First-principles data

Mn4Nb2O9 (P-3c1) / BLYP / lattice constant a: 5.347 Å / lattice constant c: 14.648 Å [expt.: a = 5.326, c = 14.307 Å (synchrotron powder X-ray diffraction)]